Simulation summary

With a fit to the RPA's screening (on r²SCAN's bands), we obtain for NaSbO3 (space group Cmcm) an inverse screening radius of 1.41 Å⁻¹.
With DFT-r2SCAN, we obtain for ordered BeTe₀.₇₅Se₀.₂₅ (space group #115) a mean atomic volume of 21.2 Å3/atom.
Calculations on CuFeLa₂O₆ (space group #148) (start: HSE06) with spin-polarised G0W0 from HSE06 (with PBEsol+U's spin-orbit coupling added) yield a fundamental gap from one-shot GW on top of HSE06 including spin–orbit effects of 1.86 eV, a CBM spin splitting (G0W0+SOC, HSE06 starting point) of 1.70 eV and an energy of the lowest unoccupied d state above the CBM (G0W0 on HSE06, with SOC) of 0.00 eV.
Calculations on FeGaMn₂ (space group #63) with DFT-r2SCAN (remark: the magnetic order is undecided) yield a net magnetization of 2.23 μ_B/atom. Experiment gives FeGaMn2 (tetragonal Heusler (D0_22-type), I4/mmm) a saturation moment per atom of 0.1775 μB (5 K, magnetometry).
With r²SCAN+rVV10, we obtain for O₇Ta₂W (space group #2) a formation enthalpy of -2.78 eV/atom.
With DFT-r2SCAN, we obtain for Be₂FNO₂Si (space group #11) a net magnetization of 0.00 μ_B/atom.
With DFT-PBEsol, we obtain for NbVMn4 (space group F-43m) a shear elastic modulus of 85 GPa and a Young's modulus of 231 GPa.
Calculations on LiMoO₃ (space group #9) with r²SCAN+U yield a mean atomic volume of 10.2 Å3/atom.
With r²SCAN+rVV10, we obtain for MgO₄SnZr (space group #7) a D_calc of 5.24 g/cm^3, a decomposition energy ΔEd (compound minus competing phases) of 99 meV per atom and an atomisation energy per atom of 6.05 eV/atom.
Calculations on Hf₂N₄Ti (space group #12) with DFT-r2SCAN yield a formation enthalpy of -1.80 eV/atom.
Calculations on V9InSn2 (space group Cmcm) with DFT-PBEsol yield a mean atomic volume of 14.9 Å3/atom.
Calculations on Co₄CrSi₄Ti₃ (space group #6) with DFT-PBEsol yield a maximum on-site magnetic moment of 1.41 μ_B, a net magnetization of 0.09 T, an absolute spin polarisation at the Fermi level of 28 % and an E(lowest non-FM order) − E(FM) of 6 meV per magnetic atom.
Calculations on MgMnN₂ (space group #122) with DFT-r2SCAN yield a mean atomic volume of 11.5 Å3/atom.
Calculations on BiMnSi₂ (space group #2) with r²SCAN+rVV10 yield a maximum on-site magnetic moment of 1.32 μ_B, a net magnetization of 0.00 T and an absolute spin polarisation at the Fermi level of 0.00 %.
Calculations on alluaudite Fe₂MnNa₂O₁₂P₃ with a test of r²SCAN+U's magnetic order (no splitting calculated) (remark: not an altermagnet) yield a mean altermagnetic spin-splitting energy calculated with the HSE06 hybrid functional of 0.000 eV.
With DFT-r2SCAN, we obtain for O₆Rh₃Sc (space group #7) a mean atomic volume of 10.8 Å3/atom.